K3Gd(PO4)2 (P21/m): calculated and measured properties

### Net moment
| source | value | notes |
|---|---|---|
| lab | 0.4807 μB | saturation moment per atom, powder, in a saturating field, 1.8 K, saturation of M(H) up to 7 T |
| r²SCAN | 0.5 μB/atom | calculated |
| PBE+U | 0.5 μB/atom | calculated |

### Volume
| source | value | notes |
|---|---|---|
| lab | 14.06 Å³/atom | 293 K, diffraction |
| PBE+U | 14.72 Å³/atom | calculated |
| r²SCAN | 14.04 Å³/atom | calculated |